DFT results

[r2SCAN] Zn₂AgSr₈ in C2/m, No. 12 (remark: metallic, and in good metals electrons carry most of the heat): bulk over shear modulus = 1.99, longitudinal sound speed = 2.84 km/s, transverse sound speed = 1.56 km/s, mean sound speed = 1.73 km/s, Debye temperature = 151 K, minimum lattice thermal conductivity = 0.28 W/(m K)
[r²SCAN+rVV10] NaGaTe2 in I4/mcm: bulk over shear modulus = 2.57, longitudinal sound speed = 2.82 km/s, transverse sound speed = 1.43 km/s, mean sound speed = 1.60 km/s, Debye temperature = 156 K, minimum lattice thermal conductivity = 0.34 W/(m K)
[r2SCAN] BaNbO₆As in P2₁/c, No. 14: bulk over shear modulus = 2.36, longitudinal sound speed = 4.63 km/s, transverse sound speed = 2.41 km/s, mean sound speed = 2.70 km/s, Debye temperature = 321 K, minimum lattice thermal conductivity = 0.84 W/(m K)
[r2SCAN] beta-rhenium(IV) oxide: bulk over shear modulus = 1.74, longitudinal sound speed = 6.67 km/s, transverse sound speed = 3.80 km/s, mean sound speed = 4.23 km/s, Debye temperature = 576 K, minimum lattice thermal conductivity = 1.7 W/(m K) [experimental value: Debye temperature = 560 K (by low-temperature heat capacity, on a single crystal)]
[r2SCAN] digallium trisulfide in Imm2, No. 44: bulk over shear modulus = 1.49, longitudinal sound speed = 4.42 km/s, transverse sound speed = 2.63 km/s, mean sound speed = 2.91 km/s, Debye temperature = 309 K, minimum lattice thermal conductivity = 0.69 W/(m K)
[r²SCAN+rVV10] TlYTe2 in R-3m: bulk over shear modulus = 1.65, longitudinal sound speed = 3.13 km/s, transverse sound speed = 1.81 km/s, mean sound speed = 2.01 km/s, Debye temperature = 184 K, minimum lattice thermal conductivity = 0.36 W/(m K)
[r2SCAN] ZnCu₄Y₅ in P4/mmm, No. 123 (remark: metallic, and in good metals electrons carry most of the heat): bulk over shear modulus = 1.99, longitudinal sound speed = 4.50 km/s, transverse sound speed = 2.47 km/s, mean sound speed = 2.75 km/s, Debye temperature = 296 K, minimum lattice thermal conductivity = 0.69 W/(m K)
[r2SCAN] Al₇Cu₁₆Zr₆ in Fm3̄m, No. 225 (remark: metallic, and in good metals electrons carry most of the heat): bulk over shear modulus = 1.68, longitudinal sound speed = 6.06 km/s, transverse sound speed = 3.49 km/s, mean sound speed = 3.87 km/s, Debye temperature = 474 K, minimum lattice thermal conductivity = 1.2 W/(m K)
[r2SCAN] Sn₃PdIr₂La₃ in P6̄2m, No. 189 (remark: metallic, and in good metals electrons carry most of the heat): bulk over shear modulus = 2.28, longitudinal sound speed = 4.04 km/s, transverse sound speed = 2.13 km/s, mean sound speed = 2.38 km/s, Debye temperature = 248 K, minimum lattice thermal conductivity = 0.57 W/(m K)
[r²SCAN+U] ZnVSF5 in P-1: bulk over shear modulus = 1.43, longitudinal sound speed = 3.21 km/s, transverse sound speed = 1.93 km/s, mean sound speed = 2.14 km/s, Debye temperature = 236 K, minimum lattice thermal conductivity = 0.54 W/(m K)
[r²SCAN+rVV10] C₁₀H₁₆O₄ in P1̄, No. 2: bulk over shear modulus = 2.00, longitudinal sound speed = 4.17 km/s, transverse sound speed = 2.28 km/s, mean sound speed = 2.54 km/s, Debye temperature = 389 K, minimum lattice thermal conductivity = 1.3 W/(m K)
[r2SCAN] Ga₈Pd₄Ca in I4/mmm, No. 139 (remark: metallic, and in good metals electrons carry most of the heat): bulk over shear modulus = 2.33, longitudinal sound speed = 4.64 km/s, transverse sound speed = 2.43 km/s, mean sound speed = 2.71 km/s, Debye temperature = 319 K, minimum lattice thermal conductivity = 0.82 W/(m K)
[r²SCAN+rVV10] BaSrHgSb2 in Cmc21: bulk over shear modulus = 1.73, longitudinal sound speed = 3.12 km/s, transverse sound speed = 1.78 km/s, mean sound speed = 1.98 km/s, Debye temperature = 180 K, minimum lattice thermal conductivity = 0.35 W/(m K)
[r2SCAN] MnRhZn2 in Fm-3m (remark: metallic, and in good metals electrons carry most of the heat): bulk over shear modulus = 2.63, longitudinal sound speed = 4.99 km/s, transverse sound speed = 2.51 km/s, mean sound speed = 2.81 km/s, Debye temperature = 351 K, minimum lattice thermal conductivity = 0.98 W/(m K)
[r2SCAN] Ag₂SrF₄ in C2/m, No. 12: bulk over shear modulus = 3.47, longitudinal sound speed = 2.35 km/s, transverse sound speed = 1.07 km/s, mean sound speed = 1.21 km/s, Debye temperature = 137 K, minimum lattice thermal conductivity = 0.36 W/(m K)
[r2SCAN] La₆Ge₂RuS₁₄ in P3, No. 143: bulk over shear modulus = 1.87, longitudinal sound speed = 4.76 km/s, transverse sound speed = 2.66 km/s, mean sound speed = 2.96 km/s, Debye temperature = 308 K, minimum lattice thermal conductivity = 0.68 W/(m K)
[r²SCAN+rVV10] BaSnOS in Pbcm: bulk over shear modulus = 2.32, longitudinal sound speed = 3.03 km/s, transverse sound speed = 1.59 km/s, mean sound speed = 1.78 km/s, Debye temperature = 179 K, minimum lattice thermal conductivity = 0.40 W/(m K)
[r2SCAN] orthorhombic perovskite barium cerium oxide in Pnma, No. 62: bulk over shear modulus = 2.37, longitudinal sound speed = 5.46 km/s, transverse sound speed = 2.84 km/s, mean sound speed = 3.18 km/s, Debye temperature = 367 K, minimum lattice thermal conductivity = 0.93 W/(m K) [experimental value: Debye temperature = 365 K (polycrystal, calorimetric, adiabatic calorimetry)]
[r2SCAN] IrFe₃ in Pmmn, No. 59 (remark: metallic, and in good metals electrons carry most of the heat): bulk over shear modulus = 2.60, longitudinal sound speed = 4.86 km/s, transverse sound speed = 2.45 km/s, mean sound speed = 2.75 km/s, Debye temperature = 352 K, minimum lattice thermal conductivity = 1.0 W/(m K)
[r2SCAN] Au₃Pd₄Sc in I4/mmm, No. 139 (remark: metallic, and in good metals electrons carry most of the heat): bulk over shear modulus = 3.40, longitudinal sound speed = 4.06 km/s, transverse sound speed = 1.86 km/s, mean sound speed = 2.10 km/s, Debye temperature = 247 K, minimum lattice thermal conductivity = 0.67 W/(m K)
[r²SCAN+U] dipotassium manganate in Pnma, No. 62: bulk over shear modulus = 2.24, longitudinal sound speed = 4.16 km/s, transverse sound speed = 2.20 km/s, mean sound speed = 2.46 km/s, Debye temperature = 289 K, minimum lattice thermal conductivity = 0.74 W/(m K)
[r2SCAN] Co₂CaGeN in Cmcm, No. 63 (remark: metallic, and in good metals electrons carry most of the heat): bulk over shear modulus = 1.67, longitudinal sound speed = 6.10 km/s, transverse sound speed = 3.52 km/s, mean sound speed = 3.91 km/s, Debye temperature = 488 K, minimum lattice thermal conductivity = 1.3 W/(m K)
[r2SCAN] Al₃Zr₃N in Fd3̄m, No. 227 (remark: metallic, and in good metals electrons carry most of the heat): bulk over shear modulus = 1.53, longitudinal sound speed = 7.12 km/s, transverse sound speed = 4.21 km/s, mean sound speed = 4.67 km/s, Debye temperature = 546 K, minimum lattice thermal conductivity = 1.3 W/(m K)
[r2SCAN] Ag₂Cu₃ in P4/nmm, No. 129 (remark: metallic, and in good metals electrons carry most of the heat): bulk over shear modulus = 3.89, longitudinal sound speed = 4.20 km/s, transverse sound speed = 1.84 km/s, mean sound speed = 2.07 km/s, Debye temperature = 257 K, minimum lattice thermal conductivity = 0.76 W/(m K)